HfSnPt₃Se₁₀ [P3m1, trigonal], at a pressure of 1.5 GPa
functional: HSE06+D3(BJ)
volume per atom: 21 Å³ per atom

ZnScSe₂ [R-3m, rhombohedral]
functional: HISS
volume per atom: 21 Å³ per atom

NbMoN [P4/nmm, tetragonal], biaxially strained by +2% in the (001) plane
functional: LDA
volume per atom: 12 Å³ per atom

Ca₂MgN₂ [C2/m, monoclinic], biaxially strained by -1% in the (001) plane
functional: HSE06
calculated Eg (direct): 1.204 eV
energy difference ΔE with respect to the unstrained lattice: 1.752 meV per atom
mean in-plane stress (negative in compression): -1.631 GPa

B4NP2As [Pm]
functional: r2SCAN+rVV10
volume per atom: 11 Å³ per atom

Ta₃W₂Mo [P3m1, trigonal]
functional: EAM (force field)
volume per atom: 17 Å³ per atom

ZrNi₂Zn₃ [P6/mmm, hexagonal]
functional: PBEsol+DMFT
largest long-lived d-shell local moment in the paramagnetic state: 0.066 Bohr magnetons
largest instantaneous d-shell magnetic moment: 0.966 Bohr magnetons
ratio of the quasiparticle effective mass to the band mass: 1.147

HgMg3Te4 [Amm2]
functional: LDA+SOC
volume per atom: 32 Å³ per atom

ordered ThSi₀.₇₅Ge₀.₂₅Se [C2/m, monoclinic]
functional: MACE-MPA-0 (machine-learned potential)
remark: doubtful: the cell and its end members may not have kept one structure
formation energy referenced to the I4/mmm phases of ThSiSe and ThGeSe: -1.304 meV per atom

Li2BeZnSb2 [P-4m2]
functional: PBEsol
c13: 33.47 GPa
c33: 84.78 GPa
c44: 34.95 GPa
isotropic Poisson ratio (VRH): 0.244
polycrystalline longitudinal sound velocity: 4.417 km/s
polycrystalline transverse sound velocity: 2.570 km/s

MgAu₂Sn [P4/mmm, tetragonal]
functional: PBEsol
remark: doubtful
⟨vF⟩: 11.26 10⁵ m/s
directionally averaged bare plasma frequency: 8.710 eV
bare c-axis plasma frequency ωp,c: 9.693 eV
(ρλ)_c: 7.093 10⁻¹⁶ Ω m²

RuPtGaGe [F-43m]
functional: HSE06
remark: doubtful: it includes the strain energy of another functional's geometry
formation enthalpy: -0.3 eV atom⁻¹

GeSi3 [I-42d], -3% uniaxial strain along [100]
functional: HSE06
calculated bandgap: 0.7 eV

In₂AuAg [Fm-3m, cubic], cell parameters taken from Mg₂AuAg
functional: HSE06
calculated bandgap: 0.0 eV

FeZn₃Te₄ [P-42m, tetragonal]
functional: HISS
remark: doubtful
calculated bandgap: 2.6 eV

gadolinium niobate (GdNbO₄) [P2/c, monoclinic]
functional: r2SCAN
remark: without LO-TO splitting
highest Γ-point phonon frequency: 799 1/cm

Pt₃Ni₂Cd [P4/mmm, tetragonal]
functional: r2SCAN
remark: doubtful
VRH shear modulus G: 73.48 GPa
Hill-averaged Young's modulus: 196.7 GPa
c11: 315.1 GPa
c12: 123.6 GPa
c13: 173.9 GPa
c33: 252.0 GPa

Nb₁₁Fe [Immm, orthorhombic]
functional: PBEsol
mean density of states in a window of roughly ±0.4 eV centred on EF: 1.129 states/eV per atom
VRH shear modulus G: 36.13 GPa
Hill-averaged Young's modulus: 101.9 GPa
isotropic Poisson ratio (VRH): 0.410
polycrystalline longitudinal sound velocity: 5.175 km/s
polycrystalline transverse sound velocity: 2.020 km/s

ordered Ba₁.₅Sr₀.₅N₂Cl [P1, triclinic]
functional: r2SCAN
volume per atom: 23 Å³ per atom

Ti₆N [P-31m, trigonal], biaxially strained by +1% in the (0001) plane
functional: LDA
mean density of states in a window of roughly ±0.2 eV centred on EF: 0.947 states/eV per atom

Sn4SiGe3 [Pmm2], +6.75% shear strain between [001] and [100]
functional: rev-vdW-DF2
calculated bandgap: 0.0 eV

MnRh2Sn [I4/mmm]
functional: HSE06
formation enthalpy: -0.8 eV atom⁻¹

Sc₆Ga₂N [Fm-3m, cubic], biaxially strained by +1% in the (001) plane
functional: r2SCAN
calculated bandgap: 0.0 eV

ordered ZnSe₀.₂₅Te₀.₇₅ [P3m1, trigonal]
functional: DD-r2SCANH
calculated Eg (direct): 1.872 eV

antiperovskite Y₃AlC
functional: PBEsol
volume per atom: 23 Å³ per atom

β-MoB [Cmcm], +1.6% biaxial strain in the (001) plane, other dimensions held
functional: r2SCAN
remark: without LO-TO splitting
highest Γ-point phonon frequency: 685 1/cm

ZnGe₃O₄ [Pmm2, orthorhombic]
functional: r2SCAN+rVV10
calculated bandgap: 0.7 eV

Co₅Ni [P4/mmm, tetragonal]
functional: r2SCAN
formation enthalpy: 0.0 eV atom⁻¹

gallium(III) nitride (GaN), -1.2% [1-100] uniaxial strain
functional: SOGGA11
volume per atom: 11 Å³ per atom
experiment: unstrained GaN (P63mc): volume = 11.52 Å³/atom (diffraction)

rutile stannic oxide [P4₂/mnm, tetragonal], under +4.5% shear between [100] and [001]
functional: rigid-ion Morse (force field)
energy difference ΔE with respect to the unstrained lattice: 9.476 meV per atom
τ_shear: 5.628 GPa

CrB-type YGe
functional: r2SCAN
calculated density: 5.901 g/cm^3
mean nearest-neighbor separation: 2.829 Å
a-axis lattice constant: 4.280 Å
b-axis lattice constant: 10.73 Å
c: 3.958 Å
mean Ge-site bond distance (CN = 9): 2.962 Å
experiment: a = 4.262, b = 10.694, c = 3.941 Å (powder, diffraction, on the paper's own axes)

Hg5SeTe4 [I-4]
functional: r2SCAN
calculated density: 7.726 g/cm^3
mean nearest-neighbor separation: 2.766 Å
a-axis lattice constant: 10.26 Å
c: 6.500 Å
mean Hg-site bond distance (CN = 4): 2.813 Å